monoclinic Al₅Co₂Ru₃ (P2/m), +1% uniaxial strain along [100]
functional: SevenNet-0 (machine-learned potential)
volume: 13 Å³ per atom

tetragonal InP (P4/nmm)
functional: PBE+D3(BJ)
volume: 21 Å³ per atom
measured: InP (F-43m): volume = 25.41 Å³/atom (diffraction)

Y6ScInN8 (R-3m), -3% biaxial strain in the (10-10) plane
functional: PET-OMat-S (machine-learned potential)
volume: 13 Å³ per atom

KCo2Zn9 (P6/mmm), at 9 GPa
functional: MACE-MPA-0 (machine-learned potential)
volume: 14 Å³ per atom

tetragonal Ni₆O₈Pb (I4/m)
functional: PBE+U
volume: 14 Å³ per atom

wurtzite SeZn
functional: PBE
volume: 24 Å³ per atom
measured: volume = 22.39 Å³/atom (diffraction)

CuPt-ordered AsIn₂Sb
functional: PBEsol
volume: 31 Å³ per atom

FeCoPt6 (P4mm)
functional: PBEsol
volume: 14 Å³ per atom

MgGePAs (R3m)
functional: PBE
volume: 25 Å³ per atom

CdCl2-type Cl₂Co (R3̄m)
functional: vdW-DF-C09
volume: 18 Å³ per atom
measured: volume = 21.09 Å³/atom (diffraction)

monoclinic Al₄As₂PSb (Pm), -3% biaxial strain in the (001) plane
functional: r2SCAN
volume: 23 Å³ per atom

In2Ga2SeTe3 (Fmm2)
functional: PBE
volume: 30 Å³ per atom

trigonal GaGe₂SbTe₅ (P3m1), -1.5% biaxial strain in the (0001) plane
functional: LDA
volume: 27 Å³ per atom

cubic CaCl₂ (Fm3̄m), +3% biaxial strain in the (001) plane
functional: SevenNet-l3i5+D3(BJ) (machine-learned potential)
volume: 26 Å³ per atom
measured: unstrained CaCl2 (Pnnm): volume = 28.09 Å³/atom (diffraction)

CuAu-I-type MnPt, +1% biaxial strain in the (001) plane
functional: PBE
remark: doubtful: the run may have ended in a false, metastable or unconverged electronic or spin state
volume: 15 Å³ per atom
measured: unstrained MnPt (P4/mmm): volume = 14.66 Å³/atom (diffraction)

SnSi7 (P-43m), +1% uniaxial strain along [110]
functional: r2SCAN
volume: 22 Å³ per atom

cubic IrMn₃N (Pm3̄m)
functional: SevenNet-0 (machine-learned potential)
volume: 12 Å³ per atom
measured: volume = 11.98 Å³/atom (diffraction)

tetragonal InN₂Sc (P4/mmm)
functional: MACE-MPA-0 (machine-learned potential)
volume: 12 Å³ per atom

CoCu (R-3m)
functional: revPBE
volume: 12 Å³ per atom

NbW2ReS8 (Pmm2), -0.8% biaxial strain in the (010) plane
functional: rev-vdW-DF2
volume: 18 Å³ per atom

monoclinic InSb₃SeTe₅ (Cm)
functional: MACE-MPA-0+D3(BJ) (machine-learned potential)
volume: 31 Å³ per atom

monoclinic Pb₃Se₂Te (C2/m), +2% biaxial strain in the (001) plane
functional: GFN1-xTB (tight binding)
volume: 28 Å³ per atom

cubic Pt₂SnZn (F4̄3m)
functional: PBE
volume: 17 Å³ per atom

tetragonal CHf₂N (P4/mmm)
functional: PBEsol
volume: 12 Å³ per atom

rock-salt MgS (Fm3̄m), +2% biaxial strain in the (001) plane
functional: PBEsol
volume: 18 Å³ per atom
measured: unstrained MgS (Fm-3m): volume = 17.61 Å³/atom (diffraction)

antifluorite K₂O, +0.8% uniaxial strain along [111]
functional: PET-OMAD-S (machine-learned potential)
volume: 21 Å³ per atom
measured: unstrained K2O (Fm-3m): volume = 22.22 Å³/atom (diffraction)

Ag
functional: PBEsol
volume: 17 Å³ per atom
measured: volume = 17.06 Å³/atom (diffraction)

tetragonal Al₂CoNi (P4/mmm), at 3 GPa
functional: PET-OMAD-S (machine-learned potential)
volume: 11 Å³ per atom

tetragonal C₂HfNb (P4/mmm)
functional: PET-OMat-S (machine-learned potential)
volume: 12 Å³ per atom

rhombohedral AlGa₂O₆Sc (R3), +1% uniaxial strain along [11-20]
functional: PBE
volume: 10 Å³ per atom

open-framework Si (Si24) (Cmcm)
functional: modified Tersoff (force field)
volume: 22 Å³ per atom
measured: Si (Fd-3m): volume = 20.02 Å³/atom (300 K, diffraction)

rhombohedral AlGaNP (R3m)
functional: PBE
volume: 16 Å³ per atom